DFT results

Compound & Space group & System & Method & Remark & Result & observed \\
\hline
Ag3VO4 & P-1 & +3% biaxial strain in the (001) plane, other dimensions held & r²SCAN & - & mean distance to the closest neighbouring atom 1.910 Å; shortest Ag nearest-neighbour distance 2.166 Å; longest Ag–X distance (X = first-shell neighbor) 2.569 Å & - \\
BaHf$_{2}$O$_{6}$Sr & P4/mmm, tetragonal & - & r²SCAN & - & mean atomic volume 14.1 Å^3/atom & - \\
Cl$_{2}$Pb & - & isolated sheet & r²SCAN & - & m$_{e}$* 0.43 m0 & - \\
Rb2Sn2H5Br & P4/mmm & - & PBE+D3 & - & enthalpy of formation -0.17 eV/atom & - \\
Cu6PAs & P4/mmm & - & PET-OMAD-S (machine-learned potential) & - & Hill-averaged shear modulus G$_{H}$ 37.62 GPa; aggregate Young's modulus Y (VRH) 103.4 GPa; C$_{11}$ 189.3 GPa; C$_{12}$ 107.0 GPa; C$_{13}$ 111.3 GPa; C$_{33}$ 195.9 GPa & - \\
cubic BaO$_{3}$Ti & - & - & rSCAN & - & mean atomic volume 12.8 Å^3/atom & volume = 12.87 Å³/atom (diffraction) \\
Ca$_{2}$GeN$_{4}$Ti & I-4, tetragonal & ε$_{biax}$ = -2% in the (001) plane & PBE & - & elastic strain energy 3.388 meV/atom; mean in-plane stress (negative in compression) -1.697 GPa & - \\
Cd6S3Se2Te & P31m & - & LDA & without LO-TO splitting & highest optical phonon frequency at Γ 275 cm-1 & - \\
HfO$_{4}$Zr & P-4m2, tetragonal & under uniaxial strain of +1.6% in the [110] direction, other dimensions fixed & PBE & doubtful & m$_{h}$* (harmonic average over directions) 1.515 m0 & - \\
MnFeGa2 & P4/mmm & - & PBE & - & N(E) within ~0.2 eV of E$_{F}$ 0.784 states/eV per atom; Fermi velocity averaged over the Fermi surface 2.920 10⁵ m/s; spin polarisation in the vicinity of the Fermi level -63.65 %; largest on-site spin moment 2.357 μB & - \\
In$_{3}$LiP$_{4}$Sr & P-43m, cubic & - & MACE-MPA-0 (machine-learned potential) & - & K$_{0}$ 53 GPa & - \\
O$_{6}$Pb$_{2}$TiZr & Amm2, orthorhombic & - & PBE & - & computed band-gap energy 2.21 eV & - \\
Mn$_{2}$NiPdSb$_{2}$ & P-62m, hexagonal & - & PET-OMat-S (machine-learned potential) & - & enthalpy of formation -0.06 eV/atom & - \\
Ge$_{3}$Si$_{5}$ & Cmm2, orthorhombic & ε_[010] = +1.6%, uniaxial & Tersoff (force field) & - & elastic strain energy 2.471 meV/atom; uniaxial stress (+ tensile, − compressive) 2.341 GPa & - \\
CrPd$_{3}$ & R-3m, rhombohedral & constrained to the CrNi$_{3}$ lattice & PBE & - & mean distance to the closest neighbouring atom 2.441 Å; Pd-site bond length averaged over the 12 nearest neighbours 2.511 Å & - \\
full-Heusler AlFe$_{2}$Nb & - & ε$_{biax}$ = +0.75% in the (001) plane & PBEsol & - & computed band-gap energy 0.19 eV & - \\